Computed values

At the GGA-PBEsol level, rutile TeO2 shows a crystal density of 6.140 g/cm³, a mean NN distance of 2.156 Å, a unit cell dimension a of 5.048 Å, a c of 3.388 Å and a mean bond length between the Te site and its 6 nearest neighbours of 2.189 Å. When it is measured, a = 4.799, c = 3.778 Å (diffraction). When TeO2 (α (paratellurite), P41212) is measured, the density is 6 g/cm³ (single crystal). At the rev-vdW-DF2 level, Sc2Ge2Te5 (space group P-3m1) (uniaxial strain ε = -2.4% along [0001]) shows a strain-induced change in total energy of 2.614 meV/atom and a uniaxial stress (+ tensile, − compressive) of -1.211 GPa.